Calculated properties

| compound | space group | case | functional | result | experimental value |
|---|---|---|---|---|---|
| CaMgGe | F-43m | -2% biaxial strain in the (111) plane | DFT (PBEsol) | lattice constant a 6.658 Å; density 3.086 g/cm³; mean distance to the nearest neighbour 2.859 Å; shortest distance from Mg to its first shell of neighbours 2.851 Å; longest distance from Mg to its first shell of neighbours 2.978 Å; strain normal to the (111) plane 1.528 % | - |
| Cu6SnMoS8 | Pm | biaxially strained by +0.5% in the (001) plane | DFT (PBEsol) | lattice constant a 6.210 Å; lattice constant b 7.491 Å; lattice constant c 6.350 Å; density 4.792 g/cm³; mean distance to the nearest neighbour 2.269 Å; shortest distance from Sn to its first shell of neighbours 2.425 Å | unstrained Cu6SnMoS8 (hemusite): density 4.47 g/cm³ |
| TiVO4 | P2_1/c | -2.4% uniaxial deformation along [100] | DFT (PBE) | lattice constant a 5.326 Å; lattice constant b 4.681 Å; lattice constant c 5.413 Å; density 4.396 g/cm³; mean distance to the nearest neighbour 1.923 Å; shortest distance from O to its first shell of neighbours 1.907 Å | - |
| ordered NbAs0.5P0.5 | Imm2 | -1% uniaxial deformation along [100] | DFT (PBE) | lattice constant a 3.352 Å; lattice constant b 3.446 Å; lattice constant c 11.63 Å; density 7.212 g/cm³; mean distance to the nearest neighbour 2.562 Å; shortest distance from As to its first shell of neighbours 2.610 Å | - |
| NiTe2V2O10 | P-1 | - | PBE+U | lattice constant a 4.872 Å; lattice constant b 6.425 Å; lattice constant c 6.596 Å | - |
| Sn2Ge3Si3 | Cm | - | DFT (PBEsol) | lattice constant a 13.52 Å; lattice constant b 4.095 Å; lattice constant c 7.128 Å; density 4.609 g/cm³; mean distance to the nearest neighbour 2.446 Å; β of the conventional cell 99.84 ° | - |
| NbBSi2 | R3m | - | DFT (PBEsol) | lattice constant a 3.119 Å; lattice constant c 19.41 Å; density 4.870 g/cm³; mean distance to the nearest neighbour 2.287 Å; shortest distance from Nb to its first shell of neighbours 2.294 Å; longest distance from Nb to its first shell of neighbours 2.710 Å | - |
| SrAuSi3 | I4mm | biaxially strained by +1.5% in the (001) plane | DFT (PBEsol) | lattice constant a 4.446 Å; lattice constant c 9.763 Å; density 6.349 g/cm³; mean distance to the nearest neighbour 2.654 Å; shortest distance from Si to its first shell of neighbours 2.493 Å; longest distance from Si to its first shell of neighbours 2.531 Å | unstrained SrAuSi3 (I4mm): a = 4.409, c = 9.947 Å |
| Zr2InN2 | I4/mmm | under 2 GPa pressure | r2SCAN meta-GGA | lattice constant a 3.903 Å; lattice constant c 10.70 Å; density 6.628 g/cm³; mean distance to the nearest neighbour 2.374 Å; mean distance from the In site to its 22 nearest neighbours 3.433 Å | - |
| IrPt3GeSi3 | R3 | under 4.5 GPa pressure | DFT (PBEsol) | lattice constant a 6.815 Å; lattice constant c 8.511 Å; density 13.60 g/cm³; mean distance to the nearest neighbour 2.439 Å; mean distance from the Pt site to its 13 nearest neighbours 2.818 Å | - |
| Ga4PAs2Sb | R3m | +2% biaxial strain in the (0001) plane | DFT (PBEsol) | lattice constant a 4.126 Å; lattice constant c 39.32 Å; density 4.996 g/cm³; mean distance to the nearest neighbour 2.452 Å; shortest distance from P to its first shell of neighbours 2.348 Å; longest distance from P to its first shell of neighbours 2.475 Å | - |
| TeI2 | P4_2/mnm | under 2 GPa pressure | PBE+D3(BJ) | lattice constant a 7.910 Å; lattice constant c 3.929 Å; density 5.153 g/cm³; mean distance to the nearest neighbour 2.987 Å; shortest distance from Te to its first shell of neighbours 2.987 Å; longest distance from Te to its first shell of neighbours 2.987 Å | - |
| Hf4ZnSi | I422 | -1% uniaxial strain along [110] | DFT (PBE) | lattice constant a 6.592 Å; lattice constant c 5.276 Å; density 11.70 g/cm³; mean distance to the nearest neighbour 2.759 Å; shortest distance from Zn to its first shell of neighbours 2.638 Å; longest distance from Zn to its first shell of neighbours 2.828 Å | - |
| ordered Ta5Ge1.5Si1.5 | Fmm2 | - | DFT (PBE) | lattice constant a 9.350 Å; lattice constant b 12.04 Å; lattice constant c 9.349 Å; density 13.33 g/cm³; mean distance to the nearest neighbour 2.615 Å; shortest distance from Ge to its first shell of neighbours 2.493 Å | - |
| NiCu3 | C2/m | biaxially strained by +1.5% in the (001) plane | DFT (PBEsol) | lattice constant a 8.411 Å; lattice constant b 2.543 Å; lattice constant c 4.266 Å; density 9.266 g/cm³; mean distance to the nearest neighbour 2.476 Å; shortest distance from Cu to its first shell of neighbours 2.470 Å | - |
| Ge2Sb2Se2Te3 | Cm | -1.5% biaxial strain in the (100) plane | DFT (PBEsol) | lattice constant a 12.94 Å; lattice constant b 5.750 Å; lattice constant c 9.132 Å; density 6.298 g/cm³; mean distance to the nearest neighbour 2.729 Å; shortest distance from Se to its first shell of neighbours 2.533 Å | - |
| CuGaAsCl | I2_12_12_1 | under 8 GPa pressure | DFT (PBE) | lattice constant a 5.539 Å; lattice constant b 5.791 Å; lattice constant c 9.884 Å; density 5.104 g/cm³; mean distance to the nearest neighbour 2.329 Å; shortest distance from As to its first shell of neighbours 2.307 Å | - |
| Ta3VS10 | Pmm2 | at 1 GPa | DFT (PBE) | lattice constant a 4.602 Å; lattice constant b 8.813 Å; lattice constant c 7.540 Å; density 4.965 g/cm³; mean distance to the nearest neighbour 2.312 Å; shortest distance from Ta to its first shell of neighbours 2.245 Å | - |
| CdZn3Se4 | Pmm2 | +2.4% biaxial strain in the (100) plane | DFT (PBE) | lattice constant a 4.054 Å; lattice constant b 8.485 Å; lattice constant c 6.002 Å; density 5.022 g/cm³; mean distance to the nearest neighbour 2.533 Å; shortest distance from Zn to its first shell of neighbours 2.505 Å | - |
| CoNi2Si6 | Immm | -1.5% biaxial strain in the (001) plane | DFT (PBEsol) | lattice constant a 3.723 Å; lattice constant b 5.270 Å; lattice constant c 11.45 Å; density 5.099 g/cm³; mean distance to the nearest neighbour 2.288 Å; shortest distance from Si to its first shell of neighbours 2.281 Å | - |
| MoReTe4 | P-6m2 | - | rVV10 | lattice constant a 3.663 Å; lattice constant c 13.86 Å; density 8.171 g/cm³; mean distance to the nearest neighbour 2.753 Å | - |
| HfSiC2 | P3m1 | biaxially strained by +3% in the (0001) plane | DFT (PBE) | lattice constant a 3.414 Å; lattice constant c 16.44 Å; density 6.923 g/cm³; mean distance to the nearest neighbour 2.010 Å; shortest distance from Si to its first shell of neighbours 1.887 Å; longest distance from Si to its first shell of neighbours 2.062 Å | - |
| ordered GeS0.5Se0.5 | Pmn2_1 | - | rev-vdW-DF2 | lattice constant a 3.786 Å; lattice constant b 10.77 Å; lattice constant c 4.353 Å; density 4.797 g/cm³; mean distance to the nearest neighbour 2.515 Å | - |
| CsCdI2Br | Pmmm | - | DFT (PBEsol) | lattice constant a 4.335 Å; lattice constant b 5.461 Å; lattice constant c 7.957 Å; density 5.104 g/cm³; mean distance to the nearest neighbour 3.083 Å; shortest distance from Cs to its first shell of neighbours 3.978 Å | - |
| Li2MnF6 | P-31c | spin-restricted | DFT (PBE) | lattice constant a 4.979 Å; lattice constant c 8.949 Å; density 3.160 g/cm³; mean distance to the nearest neighbour 1.884 Å | - |
| Ta3VO10 | Pm | under 4 GPa pressure | DFT (PBEsol) | lattice constant a 6.081 Å; lattice constant b 3.705 Å; lattice constant c 7.130 Å; density 7.802 g/cm³; mean distance to the nearest neighbour 1.895 Å; shortest distance from O to its first shell of neighbours 1.820 Å | - |
| Ga2SeS | P-6m2 | P-6m2 order with 33% unlike pairs | PBE+D3(BJ) | lattice constant a 3.695 Å; lattice constant c 15.65 Å; density 4.497 g/cm³; mean distance to the nearest neighbour 2.417 Å | - |
| NiPt | P3m1 | spin-restricted | DFT (PBE) | lattice constant a 2.710 Å; lattice constant c 12.73 Å; density 15.61 g/cm³; mean distance to the nearest neighbour 2.558 Å | - |
| HfMnNi2In | P4_2/mnm | - | DFT (PBE) | lattice constant a 7.041 Å; lattice constant c 6.331 Å | - |
| stannite Cu2CoSnSe4 | - | biaxially strained by +2.4% in the (110) plane | DFT (PBEsol) | lattice constant a 5.634 Å; lattice constant c 11.30 Å; density 5.754 g/cm³; mean distance to the nearest neighbour 2.391 Å; shortest distance from Sn to its first shell of neighbours 2.632 Å; longest distance from Sn to its first shell of neighbours 2.663 Å | unstrained Cu2CoSnSe4 (I-42m): a = 5.668, c = 11.315 Å (X-ray powder diffraction); unstrained Cu2CoSnSe4 (tetragonal, I-42m): density 5.66 g/cm³ (calculated from X-ray cell) |
| Mg4CdZnO6 | P-3m1 | -1% uniaxial deformation along [11-20] | DFT (PBEsol) | lattice constant a 3.038 Å; lattice constant c 15.05 Å; density 5.154 g/cm³; mean distance to the nearest neighbour 2.123 Å; shortest distance from O to its first shell of neighbours 2.090 Å; longest distance from O to its first shell of neighbours 2.327 Å | - |
| Mg5AgAuZn5 | Pm | - | DFT (PBEsol) | lattice constant a 5.159 Å; lattice constant b 2.997 Å; lattice constant c 13.69 Å; density 5.908 g/cm³; mean distance to the nearest neighbour 2.764 Å; β of the conventional cell 90.30 ° | - |